Simulation summary

When the (110) face of tetragonal GaAgS2 (10.0 Å thick film) is calculated with rev-vdW-DF2, the CBM depth below vacuum is 4.50 eV. When the (101) surface of L10 AuAg [P4/mmm] (9.6 Å film) is calculated with GGA-PBEsol, the calculated bandgap energy is 0.00 eV. We ran PET-OMAD-S (machine-learned potential) on TaTiGeSi3 [C2] and found that its lowest zone-center optical phonon frequency (negative if imaginary) is 138.9 cm-1. We ran r2SCAN+D3(BJ) on ZnSnAsP [Cc] and found that its electron effective mass is 0.06 m_0. When a neutral Al-on-As antisite (next to 1 Al and 3 Ga) in GaAl2PAs2 [P3m1] (24-atom cell, from the pure elements) is calculated with PW91 (remark: doubtful: it includes the strain energy of another functional's geometry), the ΔEf is 2.51 eV. We ran PET-OMat-S (machine-learned potential) on SnGe2CSi8 [Cm] and found that its formation energy per atom is 0.19 eV/atom. We ran PET-OMat-S (machine-learned potential) on a neutral missing cadmium atom in Cu3Au-type CdPt3 (Pt-rich limit, 32-atom supercell) and found that its ΔEf is 1.06 eV. We ran PBE+D3(BJ) on a 2D form of ordered MoTe0.5S1.5 [Cm] (number of layers: 1) and found that its average distance from each atom to its closest neighbor is 2.451 Å, its out-of-plane distance between the outermost atoms is 3.506 Å, its lattice constant a is 3.237 Å and its lattice parameter b is 5.565 Å. We ran PBEsol+D3(BJ) on zinc-blende AlP and found that its mean atomic volume is 20.0 Å^3/atom. We ran PBE0@PBE on the (001) face of scheelite ZrGeO4 (10.5 Å thick film) and found that its CBM depth below vacuum is 2.54 eV. We ran PBE+D3 on GaIn2AsP2 [Cc] (remark: doubtful: it includes the strain energy of another functional's geometry) and found that its formation energy referenced to the Cmc21 phases of Ga3AsP2 and In3AsP2 is 4.403 meV/atom. When Zr substituting for Hf in rock-salt HfC [Fm-3m] (1 in 16) is calculated with GGA-PBE (remark: doubtful: it includes the strain energy of another functional's geometry), the substitution energy E_sub is 0.21 eV. When In0.5Al0.5P (zincblende random alloy, F-43m) is measured, the smallest direct gap is 2.6 eV (film, low-temperature optical absorption). When substitutional tin on the indium site in CuPt-type In0.5Al0.5P (1 in every 7 substituted) is calculated with GGA-PBE, the calculated widest band gap in the vicinity of the Fermi level is 1.201 eV and the calculated E_gap (HOMO-LUMO) is 0.000 eV. We ran GGA-PBEsol on Al2CuNiPt [P3m1] and found that its D(E) averaged from about 0.2 eV below to about 0.2 eV above EF is 0.439 states/eV per atom. We ran GGA-PBE on the (11-20) face of NiAs-type CrSb (6.0 Å thick film) and found that its WF is 4.47 eV. We ran HSE06 on KCsSiF6 [F-43m] and found that its calculated bandgap energy is 9.39 eV.